First-principles data

rVV10 run on Al2B2N3As (space group P-6m2) finished: lowest optical phonon at the zone centre (negative if imaginary) = -447.8 cm⁻¹
PBEsol run on CuGeO2, nanosheet (remark: doubtful) finished: work function = 4.93 eV
PET-OMat-S (machine-learned potential) run on Al2NP (space group Amm2) (remark: doubtful: it includes the strain energy of another functional's geometry) finished: formation energy = -0.45 eV/atom
PBEsol run on Si2GeSn (space group No. 156) finished: volume = 24.0 Å³/atom
PBE+U run on ZrGeO4 (space group No. 119) finished: mean electron effective mass = 0.63 m_e
PBE run on FePdB2 (space group Amm2), -1.2% biaxial strain in the (001) plane finished: volume = 9.3 Å³/atom
PBEsol run on Cd4S2SeTe (space group No. 6) finished: shortest distance from Te to its first shell of neighbours = 2.748 Å, longest distance from Te to its first shell of neighbours = 2.798 Å
PBE run on NiPt2 (space group Fm-3m) finished: net magnetic moment = 0.53 μB/atom
LDA run on TaC (space group No. 194) finished: formation energy = -0.44 eV/atom; vs measured: TaC (Fm-3m): formation enthalpy -146.5 kJ/mol (298 K)
LDA run on MgSiO3 (space group Pbcn), -3% biaxial strain in the (010) plane finished: lattice constant a = 8.932 Å, lattice constant b = 8.887 Å, lattice constant c = 5.122 Å, density = 3.280 g/cm³, mean distance to the nearest neighbour = 1.685 Å, shortest distance from Mg to its first shell of neighbours = 1.982 Å; vs measured: MgSiO3 (Pbcn): a = 9.349, b = 8.929, c = 5.361 Å (diffraction, on the paper's own axes); unstrained MgSiO3 (protoenstatite, Pbcn): density 3.1 g/cm³ (theoretical (X-ray) density)
PBE run on VNa3O4 (space group No. 121) finished: lattice constant a = 5.056 Å, lattice constant c = 9.596 Å, density = 2.490 g/cm³, mean distance to the nearest neighbour = 1.955 Å; vs measured: VNa3O4 (cubic): density 2.722 g/cm³
r2SCAN+rVV10 run on PbBr2 (space group No. 64), +1% (001) biaxial strain finished: theoretical band gap = 2.83 eV; vs measured: unstrained PbBr2 (Pnma): band gap 4.1 eV (8 K, two-photon excitation spectroscopy)